Calculated properties

When tetragonal SrCo2Ga2 (100) [I4/mmm] (4.1 Å thick film) is calculated with r²SCAN+SOC, the electronic density of states near the Fermi level (within about 0.2 eV) is 0.563 states/eV per atom, the largest single-site spin moment (m_max) is 1.766 Bohr magnetons and the highest atom-resolved orbital moment mL in absolute value is 0.087 Bohr magnetons.

When neutral Al on the Ga site in rhombohedral CaPd4Ga2Al [R-3m] (32-site supercell) is calculated with PBEsol, the electronic density of states near the Fermi level (within about 0.4 eV) is 0.331 states/eV per atom.

When a neutral Nb-on-Ru antisite in RuNbO4 [R-3m] (24-atom cell, from the pure elements) is calculated with r2SCAN, the energy of formation is -4.95 eV.

When the (110) surface of pyrite PdN2 [Pa-3] (3.4 Å film) is calculated with HLE17 (remark: doubtful: so small a gap may close between the k-points), the theoretical band gap is 0.10 eV.

We ran MACE-MPA-0 (machine-learned potential) on substitutional Ni on the Cu site in chalcopyrite CuBS2 (1 out of 8) and found that its substitution energy is 0.23 eV.

We ran DD-RSH-CAM on substitutional W on the Lu site in zircon-type LuVO4 (1 out of 6) (remark: doubtful) and found that its theoretical largest gap near EF is 2.724 eV. Experiment gives LuVO4 (I41/amd) an optical gap of 3.76 eV (at an unstated temperature, by optical absorption, on a single crystal).

We ran r²SCAN+D3(BJ)-ATM on In substituting for Ag in Ag2Cu3Al8 [Cmmm] (1 in 4) and found that its substitution energy is 1.27 eV.

When cubic Ti6IrCu [Pm-3] is calculated with MACE-MPA-0 (machine-learned potential), the volume per atom is 15.4 Å³ per atom.

When tetragonal BeCdSnPbAs4 [I-4] is calculated with HSE06 (remark: doubtful: it includes the strain energy of another functional's geometry), the excess enthalpy over a mechanical mixture of I-42m BeCdSn2As4 and I-42m BeCdPb2As4 is 0.393 meV per atom.

We ran MS0 on a 2D sheet of monoclinic TaMoS3Te [P2/m] (2-layer-thick film) and found that its workfunction is 5.86 eV.

We ran HSE06 on orthorhombic SrGa2Al (110) [Pnma] (9.1 Å thick film) (remark: doubtful: it includes the strain energy of another functional's geometry) and found that its surface energy σ is 0.91 J/m^2.

When tetragonal CoPtNi2 (100) [I4/mmm] (9.0 Å thick film) is calculated with r2SCAN, the electronic density of states near the Fermi level (within about 0.2 eV) is 1.046 states/eV per atom, the electron spin polarization in an energy window around EF is -74.02 % and the largest single-site spin moment (m_max) is 2.121 Bohr magnetons.

We ran MS-B86bl on a (110)-oriented film of ScSbSe (≈11-Å-thick layer with the outermost Sc substituted by In, indices in the ordered crystal's lattice basis) and found that its theoretical band gap is 0.00 eV.

We ran PBEsol on the (101) surface of Ba4CaZn [P4/mmm] (8.0 Å film) and found that its workfunction is 2.41 eV.

When substitutional Si on the Pb site in orthorhombic PbO2 [Pnma] (1 out of 8) is calculated with r2SCAN, the a-axis length is 8.223 Å, the cell length b is 3.402 Å, the length of lattice vector c is 5.603 Å, the ⟨d⟩ from the doped site to its 7 NNs is 2.019 Å and the atomic volume change ΔΩ/Ω0 is -3.134 %.

When the (100) surface of Ca2CdSb2 [Pnma] (10.7 Å film) is calculated with HSE06, the surface energy σ is 0.41 J/m^2.

When rhombohedral Na2MgCoF6 [R3] is calculated with CAM-B3LYP, the total magnetic moment per atom is 0.30 μB per atom.

When Mo substituting for W in WTi2SiC4 [P3m1] (1 in 4) is calculated with r2SCAN, the substitution energy is -0.11 eV.

When tetragonal TaCoNi2 (100) [I-4m2] (5.4 Å thick film) is calculated with HSE06 (remark: doubtful: it includes the strain energy of another functional's geometry), the surface energy σ is 3.08 J/m^2.

We ran HSE06 on substitutional Ge on the Ga site in tetragonal CaScGa [P4/nmm] (1 out of 8) (remark: doubtful: it includes the strain energy of another functional's geometry) and found that its substitution energy is -0.80 eV.

We ran r2SCAN on a neutral Nb vacancy (site 1 of 2) in Nb4ZnAlC2 [P-6m2] (32-atom cell) and found that its avg. 1NN radial relaxation around the defect (+ outward, − inward) is 0.062 Å and its largest displacement of a host atom is 0.104 Å.

When substitutional Ni on the Si site in rhombohedral SiTe [R-3m] (1 out of 14) is calculated with optB86b-vdW, the electronic density of states near the Fermi level (within about 0.4 eV) is 0.303 states/eV per atom.

When hexagonal YNiSn [P-62m] is calculated with PBEsol, the volume per atom is 19.3 Å³ per atom. As measured, YNiSn (Pnma) has a volume of 20.23 Å³/atom (diffraction).

We ran HSE06 on substitutional Sb on the Ge site in hexagonal Hf4GeC2Bi [P-6m2] (1 out of 4) and found that its substitution energy is 0.17 eV.